First-principles data

compound  symmetry  system  functional  work function [eV]  observed
IrO2  -  (100) film, ~9 Å thick, outermost O replaced by Se  r²SCAN+SOC  5.18  -
BiGaNiIr  Pmn21, no. 31  (100) surface plane, 7.8 Å thin film  r²SCAN+rVV10  4.38  -
As3P  R-3m, no. 166  (10-11) surface plane, 10.8 Å thin film  LDA  4.75  -
Co2P  Pnma, no. 62  (010) surface plane, 6.9 Å thin film  PBEsol  4.96  -
ordered Zr0.5Ti0.5C  Pmmn, no. 59  (010) surface plane, 4.5 Å thin film  r²SCAN  3.18  -
ordered NiGe0.5Si0.5  P21/m, no. 11  (001) surface plane, 17.0 Å thin film  r²SCAN  4.59  -
NbSe2  P63/mmc, no. 194  sheet, layer count 1  PBE+D3(BJ)  5.50  NbSe2 (P63/mmc): work function 5.9 eV
Heusler Co2FeGe  Fm-3m, no. 225  (110) surface plane, 4.0 Å thin film  PBEsol  4.74  -